Computed values

[PET-OMAD-S (machine-learned potential)] SrRh2GeAs (space group Fmm2): atomic volume = 18.5 A^3/atom
[r²SCAN] Y4AsBiSb2 (space group Cmmm): atomic volume = 28.9 A^3/atom
[PET-MAD-S 1.6 (machine-learned potential)] CaZnSn (space group P63mc), at 0.5 GPa: atomic volume = 23.4 A^3/atom [lab value: CaZnSn (P63mc) at ambient pressure: volume = 23.86 Å³/atom (diffraction)]
[PBEsol+U] AlGaV2O8 (space group C2/m): atomic volume = 11.3 A^3/atom
[r²SCAN] TiTe4 (space group P4/mcc): atomic volume = 30.3 A^3/atom
[TPSS] WSi (space group P213): atomic volume = 14.3 A^3/atom
[PET-OMat-S (machine-learned potential)] MgSn2HgTe4 (space group P2/m): atomic volume = 30.4 A^3/atom
[HSE] BiMoN3 (space group Pmc21): atomic volume = 14.2 A^3/atom
[r2SCAN+rVV10] Heusler FeCo2Ge (space group Fm-3m): atomic volume = 11.5 A^3/atom
[WC] half-Heusler HfIrAs: atomic volume = 18.7 A^3/atom
[MACE-MPA-0 (machine-learned potential)] In3SbSe2 (space group I4/mmm), +2.4% uniaxial strain along [110]: atomic volume = 27.3 A^3/atom
[GGA-PBEsol] Y2PtP (space group Amm2): atomic volume = 20.9 A^3/atom
[SOGGA] TiTaNbAl (space group F-43m): atomic volume = 16.6 A^3/atom
[mBEEF] PdAl2Se4 (space group P-42m): atomic volume = 24.6 A^3/atom
[HSE] Ba2MgSeO6 (space group Fm-3m): atomic volume = 12.5 A^3/atom
[rVV10] Ga2TeS (space group P-3m1): atomic volume = 26.9 A^3/atom
[rigid-ion Morse (force field)] hollandite TiO2: atomic volume = 13.0 A^3/atom [lab value: TiO2 (P42/mnm): volume = 10.39 Å³/atom (diffraction)]
[SCAN] ZrPd3 (space group Pm-3m): atomic volume = 15.8 A^3/atom [lab value: ZrPd3 (P63/mmc): volume = 15.74 Å³/atom (diffraction)]
[GFN1-xTB (tight binding)] SnGe (space group Pmma): atomic volume = 28.3 A^3/atom
[r2SCAN+SOC] La5YAu4In2 (space group I4mm): atomic volume = 27.4 A^3/atom
[HSE] La10CuAu (space group I4/mmm): atomic volume = 34.5 A^3/atom
[r2SCAN+D3(BJ)] Sc2InGaO6 (space group P-3m1): atomic volume = 12.1 A^3/atom
[MS-PBEl] Mg6ZnAl (space group Pm-3): atomic volume = 21.0 A^3/atom
[EDIP (force field)] 3C-SiC (space group F-43m), +1% biaxial strain in the (111) plane: atomic volume = 10.5 A^3/atom [lab value: unstrained SiC (F-43m): volume = 10.35 Å³/atom (diffraction)]